Simulation summary

compound & space group & case & observed & functional & remark & result \\
\hline
Zr3Ni4Bi2Sb2 & Fmm2 & V substituting for Zr (site 2 of 2), 1 in 9 & - & r2SCAN meta-GGA & - & a-axis lattice constant 8.619 Å; unit-cell parameter b 8.633 Å; unit cell dimension c 12.16 Å; average distance from the dopant site to its 4 nearest neighbors 2.520 Å; relative change in mean atomic volume -1.055 % \\
wurtzite-stannite Cu2CdGeS4 & Pmn21 & - & a = 7.692, b = 6.555, c = 6.299 Å (diffraction, on the paper's own axes) & r2SCAN meta-GGA & - & a-axis lattice constant 7.700 Å; unit-cell parameter b 6.536 Å; unit cell dimension c 6.292 Å \\
Cd$_2$SeTe & Cm & Zn at the Cd position ($\mathrm{Zn_{Cd}}$) (site 3 of 4), 1 of 16 replaced & - & r2SCAN meta-GGA & - & a-axis lattice constant 16.52 Å; unit-cell parameter b 4.469 Å; unit cell dimension c 7.720 Å; average distance from the dopant site to its 4 nearest neighbors 2.597 Å; relative change in mean atomic volume -1.315 % \\
LaYAgAl & P4mm & In substituting for Al, 1 in 8 & - & r2SCAN meta-GGA & - & a-axis lattice constant 3.634 Å; unit cell dimension c 7.815 Å; average distance from the dopant site to its 13 nearest neighbors 3.401 Å; relative change in mean atomic volume 0.818 % \\
Zr2TiSiO8 & Cmm2 & - & - & HSE06 hybrid DFT & - & a-axis lattice constant 6.490 Å; unit-cell parameter b 6.544 Å; unit cell dimension c 6.097 Å \\
CaF$_2$ (calcium fluoride) & Pnma & - & a = 6.018, b = 3.614, c = 7.023 Å (single crystal, single-crystal X-ray diffraction, on the paper's own axes) & HSE06 hybrid DFT & - & a-axis lattice constant 5.969 Å; unit-cell parameter b 3.596 Å; unit cell dimension c 7.011 Å \\
NiNbGe2 & P4/nmm & - & - & DFT (PBEsol) & - & a-axis lattice constant 3.652 Å; unit cell dimension c 8.734 Å; mass density 8.463 g/cm³; mean NN distance 2.505 Å; shortest interatomic distance 2.362 Å \\
B3 aluminum antimonide & - & - & a = 6.13 Å (single crystal, 300 K) & r2SCAN meta-GGA & - & a-axis lattice constant 6.178 Å \\
Bi$_2$Ag$_2$RbCs$_3$ & Pm & K at the Cs position ($\mathrm{K_{Cs}}$) (site 1 of 3), doped with 5.56% potassium & - & HSE06 hybrid DFT & - & a-axis lattice constant 7.154 Å; unit-cell parameter b 6.926 Å; unit cell dimension c 7.384 Å; average distance from the dopant site to its 15 nearest neighbors 4.209 Å; relative change in mean atomic volume -0.733 % \\
VTi$_7$C$_4$ & R3m & Zr at the Ti position ($\mathrm{Zr_{Ti}}$) (site 2 of 3), doped with 14.3% zirconium & - & r2SCAN meta-GGA & - & a-axis lattice constant 6.140 Å; unit cell dimension c 14.99 Å; average distance from the dopant site to its 3 nearest neighbors 2.259 Å; relative change in mean atomic volume 4.269 % \\
Ir$_3$Ca$_5$O$_{12}$ & P$\bar{6}$2m & - & a = 9.427, c = 3.195 Å (powder XRD) & DFT (PBEsol) & - & a-axis lattice constant 9.312 Å; unit cell dimension c 3.190 Å \\
InGa4As4Sb & Imm2 & Te substituting for Sb, 1 in 5 & - & r2SCAN meta-GGA & - & a-axis lattice constant 4.148 Å; unit-cell parameter b 4.133 Å; unit cell dimension c 29.46 Å; average distance from the dopant site to its 4 nearest neighbors 2.711 Å; relative change in mean atomic volume 0.909 % \\
AlInSr$_6$ & I4/mmm & - & - & r2SCAN meta-GGA & - & a-axis lattice constant 5.798 Å; unit cell dimension c 20.95 Å; mass density 3.148 g/cm³; mean NN distance 3.634 Å; shortest interatomic distance 3.478 Å \\
Co3Pt2NiSi3 & P3m1 & Ga substituting for Si (next to 7 Co and 1 Pt), 1 in 12 & - & r2SCAN meta-GGA & - & a-axis lattice constant 3.823 Å; unit cell dimension c 9.373 Å; average distance from the dopant site to its 8 nearest neighbors 2.380 Å; relative change in mean atomic volume 0.807 % \\
Mn$_3$Ti$_3$Sc$_2$P$_4$ & Pmm2 & - & - & r2SCAN meta-GGA & doubtful & a-axis lattice constant 3.625 Å; unit-cell parameter b 3.656 Å; unit cell dimension c 13.61 Å; mass density 4.808 g/cm³; mean NN distance 2.559 Å; average distance between Mn and its 5 nearest neighbours 2.579 Å \\
CdHg2STe2 & Imm2 & - & - & r2SCAN meta-GGA & - & a-axis lattice constant 4.507 Å; unit-cell parameter b 4.513 Å; unit cell dimension c 18.86 Å; mass density 6.935 g/cm³; mean NN distance 2.713 Å; shortest interatomic distance 2.594 Å \\